formula  symmetry  system  theory  remark  result  experimental value
Zn₄S₃O  P-43m, cubic  -  PBEsol  -  maximum phonon frequency at Γ (simulation cell) 393.9 1/cm; enthalpy of mixing ΔH_mix from the F-43m end members ZnS and ZnO 70.03 meV per atom  -
RbKPtC₂  P3m1, trigonal  -  GW (G0W0 from r²SCAN)  -  calculated band gap E_g 1.80 eV  -
Ba2RuAgC  P4/mmm  -  PBEsol  -  ρλ product along [001] 7.418 10⁻¹⁶ Ω m²; ν (Hill average) 0.324; longitudinal sound velocity v_l (polycrystalline) 3.660 km s⁻¹; polycrystalline shear wave velocity 1.867 km s⁻¹; Debye temperature Θ_D from the average sound velocity 211.8 K  -
ErScO₂  R-3m, rhombohedral  -  HSE06  -  magnetic moment 0.68 μ_B/atom  -
D03 Fe₃Ge  -  -2.4% uniaxial strain along [111]  BEEF-vdW  -  calculated band gap E_g 0.00 eV  -
Li₂Tl₂STeSe₂  P1, triclinic  -  r²SCAN  -  V/N 28.0 Å3/atom  -
PtMn  R-3m, rhombohedral  -  SCAN+rVV10  not the ground state; doubtful  V/N 12.7 Å3/atom  PtMn (P4/mmm): volume = 13.79 Å³/atom (diffraction)
Hf₃Ta₂NbC₆  P-3m1, trigonal  -  LDA  doubtful: it includes the strain energy of another functional's geometry  E_f -0.87 eV/atom  -
ZrCu2In  Fm-3m  -  PET-OMAD-S (machine-learned potential)  -  E_f -0.27 eV/atom  -
Sc₃TaN₄  Cmmm, orthorhombic  -  optB88-vdW  -  V/N 11.1 Å3/atom  -
In₂GaAl₂P₅  R3m, rhombohedral  at 1 GPa  PBEsol  -  lowest optical phonon frequency at Γ (imaginary shown as negative) 43.13 1/cm  -
CoInSi  P2₁/m, monoclinic  +3% biaxial strain in the (010) plane  r²SCAN  -  first-shell Si bond distance (max.) 2.527 Å; perpendicular strain ε_⊥ along the (010) normal -2.858 %  -
Sc6Bi2SbS3  C2/m  +1.6% uniaxial strain along [010], other dimensions held  r²SCAN  -  nearest-neighbor distance averaged over all atoms 2.725 Å; shortest Sb–neighbor distance in the first coordination shell 2.913 Å; first-shell Sb bond distance (max.) 2.930 Å  -
Zr₃VCN  Imm2, orthorhombic  -  PBEsol  -  lowest optical phonon frequency at Γ (imaginary shown as negative) 159.6 1/cm  -
CsZnAs  P-6m2, hexagonal  -  PET-OMat-S+D3(BJ) (machine-learned potential)  -  lowest optical phonon frequency at Γ (imaginary shown as negative) 58.77 1/cm; orientation-averaged phonon thermal conductivity at 300 K 2.882 W m-1 K-1; in-plane (⊥ c) lattice thermal conductivity at 300 K 3.618 W m-1 K-1; c-axis lattice thermal conductivity at 300 K 1.410 W m-1 K-1; mean κ_lat of the monoisotopic crystal at T = 300 K 2.917 W m-1 K-1  -
CaGeO  P4/nmm  -  SCAN  -  E_f -1.86 eV/atom  -